First-principles data

At the r²SCAN level, β-erbium dihydride (under biaxial strain of +2% in the (110) plane) shows an average DOS within approximately ±0.2 eV of the Fermi level of 0.819 states/eV per atom, a Fermi velocity averaged over the Fermi surface of 1.712 10⁵ m/s, a spin polarisation of the electronic states near the Fermi level of -72.98 %, a largest local magnetic moment (spin contribution) of 2.775 μB, an E(ε) − E(0) of -193.6 meV per atom and a mean biaxial stress (tension positive) of 4.099 GPa. Experiment gives unstrained ErH2 (Fm-3m) an ordered moment of 2.75 μB (powder, for Er, 166Er Mössbauer hyperfine field).

At the HSE level, Al2 Ir1 (Immm, no. 71) shows a calculated E_gap of 0.00 eV.